Simulation summary

| crystal | symmetry | case | method | remark | result | experiment |
|---|---|---|---|---|---|---|
| AlBP2 | P-4m2 | -0.75% biaxial strain in the (110) plane | PBE | - | average volume per atom 15.9 A^3/atom | - |
| ZnSe | Cmc2_1 | - | PBEsol | - | average volume per atom 22.4 A^3/atom | ZnSe (F-43m): volume 22.76 Å³/atom (diffraction) |
| hexagonal CdTe | - | - | Stillinger-Weber (force field) | - | average volume per atom 34.0 A^3/atom | CdTe (F-43m): volume 34.01 Å³/atom (diffraction) |
| normal spinel SnMg2O4 | - | - | HSE06@PBE | - | calculated minimum direct band gap 3.709 eV | - |
| PdRuGe | F-43m | - | PBEsol | - | room-temperature resistivity 10.8 uOhm cm | - |
| InCu2Au | P-3m1 | - | PET-MAD-S 1.6 (machine-learned potential) | - | c44 55.17 GPa; polycrystalline Poisson's ratio ν (Hill average) 0.389; longitudinal sound speed in the polycrystalline material 3.485 km s⁻¹; transverse acoustic velocity v_T in polycrystalline form 1.483 km s⁻¹; Θ_D (elastic) 197.5 K | - |
| Ge | - | - | LDA | doubtful | near-Fermi-level density of states (DOS, window half-width ≈ 0.2 eV) 0.015 states/eV per atom | - |
| perovskite CdCsF3 | - | (001) biaxial strain, ε = +1% | r2SCAN | - | ρ 5.483 g cm⁻³; average nearest-neighbor distance 2.433 Å; shortest bond length from F to its first coordination sphere 2.228 Å; longest center-to-vertex distance in the F coordination polyhedron 2.266 Å; strain component in the direction normal to (001) -0.688 % | unstrained CdCsF3 (perovskite (cubic), Pm-3m): density 5.639 g/cm³ (298 K, X-ray) |
| antifluorite Na2S | Fm-3m | - | PET-OMat-S (machine-learned potential) | - | average lattice thermal conductivity at 300 K 4.484 W/(m K); mean phonon thermal conductivity κ_ph at 300 K, excluding phonon-isotope scattering 4.493 W/(m K) | - |
| Mg4Ag3Au | Im-3m | - | EAM (force field) | - | average volume per atom 19.5 A^3/atom | - |
| gamma-AlTi | - | superlattice with a 1 + 1 repeat | AM05 | - | ρ_0 × λ (∥ c) 9.991 10⁻¹⁶ Ω m² | - |
| MgO | - | (111) biaxial strain, ε = +1% | HSE06@PBE | - | calculated minimum direct band gap 6.279 eV | unstrained MgO (rock-salt, Fm-3m): band gap 7.8 eV (approximate) |
| RuNiSi2 | P4/mmm | - | PET-OMat-S (machine-learned potential) | - | bulk modulus K 208 GPa | - |
| LiF | - | [001] axis strained uniaxially by +2% | PBEsol | - | energy difference ΔE with respect to the unstrained lattice 0.715 meV/atom; uniaxial normal stress (compression negative) 1.941 GPa | - |
| cubic AlP | - | (001) biaxial strain, ε_∥ = -4.5%, ε_⊥ = 0 | PBE | - | calculated minimum direct band gap 3.584 eV | unstrained AlP (F-43m): smallest direct gap 3.6 eV (298 K, at zone centre) |
| rock-salt RbF | Fm-3m | - | rSCAN | - | average volume per atom 22.1 A^3/atom | volume 22.43 Å³/atom (diffraction) |
| RuWGe2 | Fm-3m | - | PBEsol | - | calculated electronic band gap 0.00 eV | - |
| InAlCdSe4 | I-4 | - | HSE06 | - | calculated electronic band gap 2.40 eV | - |
| ordered Mg0.5Cd0.5S | P-4m2 | (001) biaxial strain, ε = +3% | GW (G0W0 from PBE) | - | calculated electronic band gap 3.25 eV | - |
| cubic BiAgCs2Cl6 | - | pressure: 2 GPa | HSE06@PBE | - | calculated electronic band gap 2.64 eV | BiAgCs2Cl6 (cubic double perovskite, Fm-3m) at ambient pressure: band gap 2.77 eV (powder, optical absorption) |
| fluorite-type SnO2 | Fm-3m | - | PBEsol | - | total energy with respect to the rutile-type structure 225.4 meV/atom | - |
| half-Heusler ZnLiP | - | - | GW (G0W0 from PBE) | - | calculated minimum direct band gap 2.395 eV | - |
| wurtzite BN | - | - | PET-OMAD-S (machine-learned potential) | - | average lattice thermal conductivity at 300 K 684.2 W/(m K); κ_lat ⊥ c at 300 K 715.9 W/(m K); lattice contribution to the c-axis thermal conductivity at 300 K 620.8 W/(m K); mean phonon thermal conductivity κ_ph at 300 K, excluding phonon-isotope scattering 1191 W/(m K) | BN (P63/mmc): thermal conductivity 390 W/(m K) (polycrystal, in the basal plane, 295 K, steady state); BN (cubic, F-43m): thermal conductivity 6 W/(cm K) (300 K); BN (hexagonal (α-BN), P63/mmc): thermal conductivity 2.9 W/(m K) (along c) |
| Al2ZnO4 spinel | - | +2.4% strain along [001], no Poisson relaxation | PBEsol | - | energy difference ΔE with respect to the unstrained lattice 4.314 meV/atom; uniaxial normal stress (compression negative) 6.679 GPa | - |